ordered GaTe$_{0.5}$Se$_{0.5}$ in P3m1, trigonal, isolated sheet, 1 layer by PBEsol+D3(BJ) (remark: doubtful) → ionization energy 5.0 eV
Sr$_2$CuO$_4$ in I4/mmm, tetragonal, N$_{\mathrm{O}}$ defect (next to 1 Cu), 1 in 20 by MACE-MPA-0 (machine-learned potential) → substitution energy 4.2 eV
VTaC2 in P4/mmm, O substituting for C (next to 4 Ta and 2 V), 1 in 16 by DFT-PBEsol (remark: doubtful) → substitution energy -2.9 eV
Fe$_2$Ni in P-3m1, trigonal, (10-10)-oriented surface, 7.0 Å film by DFT-PBE → magnetic moment 1.9 μB per atom
Sr$_2$Co$_2$O$_5$ in P4/mmm, tetragonal by DFT-PBE → lattice constant a 5.539 Å, lattice constant c 3.686 Å
InBNSb in P3m1, trigonal by PET-OMAD-S (machine-learned potential) → elastic constant C44 23.05 GPa, Poisson's ratio (Hill average) 0.310, longitudinal speed of sound in a polycrystal 4.875 km/s, transverse speed of sound in a polycrystal 2.559 km/s, elastic Debye temperature 331.1 K
ZnAl6SiN8 in Pm, C substituting for N (site 1 of 6), 1 in 16 by HSE06@PBE → computed widest gap near the Fermi level 2.615 eV, computed gap between filled and empty levels 1.499 eV, net spin moment of the cell 1 μB, largest spin moment on one atom 0.171 μB
PbFBr in P4/nmm, sheet, 1 layer by HSE06@PBE → electron affinity 3.9 eV
B1 hafnium monocarbide, P$_{\mathrm{C}}$ defect, 1 in 16 by DFT-PBE → lattice constant a 4.693 Å, mean distance from the doped site to its 6 nearest neighbours 2.465 Å, change in volume per atom 2.662 %
Fe$_4$Co$_3$Pt in P4/mmm, tetragonal by DFT-PBE → magnetic moment 2.1 μB per atom
Ta$_2$NbC$_3$ in I4/mmm, tetragonal, neutral Nb$_{\mathrm{Ta}}$ defect, 30-atom cell, from the pure elements by DFT-PBE → formation energy 0.0 eV
bcc Fe in Im-3m, (001) surface, 8.5 Å film by DFT (r2SCAN) → magnetic moment 2.9 μB per atom
ordered Al$_{0.25}$In$_{0.75}$Se in P1, triclinic, isolated sheet, 2 layers by PBE0@PBE → computed band gap 2.8 eV
ZrOS (zirconium oxysulfide) in P2$_1$3, cubic, Se$_{\mathrm{S}}$ defect, 1 in 8 by WC (remark: doubtful: it includes the strain energy of another functional's geometry) → substitution energy 0.6 eV
ordered AlSe$_{0.75}$S$_{0.25}$ in Cm, monoclinic, neutral Al$_{\mathrm{S}}$ defect, 32-atom cell, from the pure elements by rev-vdW-DF2 → formation energy 4.6 eV
Ag6AlBi in Pmm2, Mg substituting for Al, 1 in 4 by DFT-PBEsol (remark: doubtful: it includes the strain energy of another functional's geometry) → substitution energy -0.3 eV
CdZn4Se5 in R3m, (11-20) surface, 8.1 Å film by DFT-PBE → ionization energy 5.6 eV
3C-gallium(III) phosphide, (110)-oriented surface, 5.8 Å film by PBE+D3(BJ) → computed band gap 0.5 eV; vs measured: GaP (F-43m): band gap = 2.24 eV (p-type)
SrLa, (11-20) slab, about 12 Å thick by PBE+D4 → density of states within about 0.2 eV of the Fermi level 1.920 states/eV per atom
wurtzite aluminum nitride in P6$_3$mc, hexagonal, (10-10)-oriented surface, 13.6 Å film by DFT-PBE → electron affinity 3.0 eV; vs measured: AlN (wurtzite, P63mc): electron affinity = 1.9 eV (298 K)
α-copper indium diselenide, (110)-oriented surface, 4.1 Å film by DFT (LDA) → ionization energy 5.6 eV; vs measured: CuInSe2 (I-42d): ionisation energy = 5.65 eV (single crystal, (011) face, photoelectron spectroscopy)
Cr$_2$AlB$_2$ MAB phase, Cd$_{\mathrm{Al}}$ defect, 1 in 5 by WC → density of states within about 0.4 eV of the Fermi level 0.598 states/eV per atom
Ca$_2$NH (calcium nitride hydride) in P-3m1, trigonal, Si$_{\mathrm{N}}$ defect, 1 in 9 by DFT-PBE → net spin moment of the cell 1 μB, largest spin moment on one atom 0.282 μB
LiPtAl$_2$ in Fm-3m, cubic, neutral Al$_{\mathrm{Li}}$ defect, 32-atom cell by DFT (LDA) → density of states within about 0.4 eV of the Fermi level 0.213 states/eV per atom
RuCuAl4 in R-3m, neutral Cu-on-Ru antisite, 24-atom cell by DFT-PBEsol → mean outward shift of the defect site's first shell of neighbours 0.025 Å, largest shift of a host atom 0.038 Å
HfSi$_4$C$_5$ in I-4, tetragonal, (100)-oriented surface, 14.1 Å film by DFT (LDA) (remark: doubtful: the gap is so narrow that the bands may be crossed or inverted) → computed band gap 0.1 eV
ordered Al$_{0.75}$In$_{0.25}$P$_{0.5}$Sb$_{0.5}$ in P1, triclinic, neutral V$_{\mathrm{P}}$ defect (next to 2 Al and 2 In), 32-atom cell, from the pure elements by DFT-PBEsol (remark: doubtful: it includes the strain energy of another functional's geometry) → formation energy 2.7 eV
Cs2Au2I5Cl in I4mm by DFT (r2SCAN) (remark: doubtful: it includes the strain energy of another functional's geometry) → formation energy -1.0 eV per atom
Hf$_3$Zr$_3$C$_5$N in P31m, trigonal by DFT-PBEsol → formation energy -1.0 eV per atom
GaAl4As4Sb in Cm, neutral As vacancy (site 4 of 4), 30-atom cell, from the pure elements by DFT (LDA) (remark: doubtful: it includes the strain energy of another functional's geometry) → formation energy 4.1 eV
In4GaP5 in R3m by PET-OMat-S (machine-learned potential) → shear modulus (Hill average) 32.99 GPa, Young's modulus (Hill average) 83.69 GPa, elastic constant C11 108.8 GPa, elastic constant C12 38.66 GPa, elastic constant C13 30.86 GPa, elastic constant C33 123.8 GPa
IrInBi in F-43m, cubic, (110)-oriented surface, 6.8 Å film by PW91 → density of states within about 0.2 eV of the Fermi level 0.658 states/eV per atom